{"compound": "spinel Mn2TiO4", "space_group": "Fd-3m", "method": "GGA-PBEsol", "remark": "not the ground state", "formation energy [eV per atom]": -2.09, "experimental value": "Mn2TiO4 (phase not stated): formation enthalpy -1750 kJ/mol (298 K)"}
{"compound": "Sr₄TeS₃", "space_group": "Pm3̄m", "method": "GGA-PBEsol", "formation energy [eV per atom]": -2.01}
{"compound": "BiSbSTe2", "space_group": "C2/m", "method": "GGA-PBE", "formation energy [eV per atom]": -0.18}
{"compound": "In₃AlP₂O₁₀", "space_group": "P1", "method": "r2SCAN+rVV10", "remark": "doubtful: it includes the strain energy of another functional's geometry", "formation energy [eV per atom]": -2.32}
{"compound": "PbSi₂C₃", "space_group": "Imm2", "method": "PW91", "remark": "doubtful: it includes the strain energy of another functional's geometry", "formation energy [eV per atom]": 0.40}
{"compound": "Pt₃Te₂", "space_group": "I4/mmm", "method": "PET-OMat-S (machine-learned potential)", "remark": "doubtful: it includes the strain energy of another functional's geometry", "formation energy [eV per atom]": -0.09}
{"compound": "InSbSeTe₂", "space_group": "Pm", "method": "GGA-PBE", "formation energy [eV per atom]": -0.25}
{"compound": "Y3GaO6", "space_group": "R3", "method": "GGA-PBE", "formation energy [eV per atom]": -3.04}
{"compound": "Zn₅S₄Se", "space_group": "R3m", "method": "GGA-PBE", "remark": "doubtful: it includes the strain energy of another functional's geometry", "formation energy [eV per atom]": -0.80}
{"compound": "BiAsSeTe₂", "space_group": "R3m", "method": "GGA-PBE", "remark": "doubtful: it includes the strain energy of another functional's geometry", "formation energy [eV per atom]": -0.14}
{"compound": "In₃SbAs₂", "space_group": "Cmc2₁", "method": "BLYP+D3(BJ)", "formation energy [eV per atom]": -0.16}
{"compound": "Pt4Bi7Sb", "space_group": "R3", "method": "PET-OMat-S (machine-learned potential)", "formation energy [eV per atom]": -0.22}
{"compound": "Ge₄SSeTe₂", "space_group": "Pm", "system": "two-dimensional (2D) nanosheet, number of layers: 1", "method": "LDA", "remark": "doubtful: it includes the strain energy of another functional's geometry", "formation energy [eV per atom]": -0.07}
{"compound": "ferric oxide (Fe₂O₃)", "space_group": "R3̄c", "method": "LDA", "remark": "doubtful: it includes the strain energy of another functional's geometry", "formation energy [eV per atom]": -1.65, "experimental value": "Fe2O3 (haematite, R-3c): formation enthalpy -824.2 kJ/mol (298.15 K)"}
{"compound": "Al₂Sc₂YN₅", "space_group": "R3m", "method": "rSCAN", "remark": "doubtful: it includes the strain energy of another functional's geometry", "formation energy [eV per atom]": -1.74}
{"compound": "Al₂InSc₃N₆", "space_group": "Cm", "method": "LDA", "remark": "doubtful: it includes the strain energy of another functional's geometry", "formation energy [eV per atom]": -1.58}
{"compound": "Al₄AsP₃", "space_group": "P4̄3m", "method": "PET-OMat-S (machine-learned potential)", "formation energy [eV per atom]": -0.59}
{"compound": "TiTaSr₂O₆", "space_group": "Fm3̄m", "method": "MS2", "remark": "doubtful: it includes the strain energy of another functional's geometry", "formation energy [eV per atom]": -3.11}
{"compound": "wurtzite gallium arsenide", "space_group": "P6₃mc", "method": "LDA", "remark": "doubtful: it includes the strain energy of another functional's geometry", "formation energy [eV per atom]": -0.31, "experimental value": "GaAs (F-43m): formation enthalpy -71 kJ/mol (298 K, thermochemical tables)"}
{"compound": "NbLaBa₂O₆", "space_group": "C2/m", "method": "GGA-PBE", "formation energy [eV per atom]": -3.02}
{"compound": "Ni₃Co₃P₄", "space_group": "Pmm2", "method": "GGA-PBE", "formation energy [eV per atom]": -0.51}
{"compound": "CaCN2", "space_group": "R-3m", "method": "GGA-PBE", "formation energy [eV per atom]": -0.93, "experimental value": "formation enthalpy -84 kcal/mol (298 K)"}
{"compound": "Zr6FeTe2", "space_group": "P-62m", "method": "GGA-PBEsol", "formation energy [eV per atom]": -0.60}
{"compound": "Ge₂SSe", "space_group": "P2₁/m", "method": "PET-MAD-S 1.6 (machine-learned potential)", "remark": "doubtful: it includes the strain energy of another functional's geometry", "formation energy [eV per atom]": -0.21}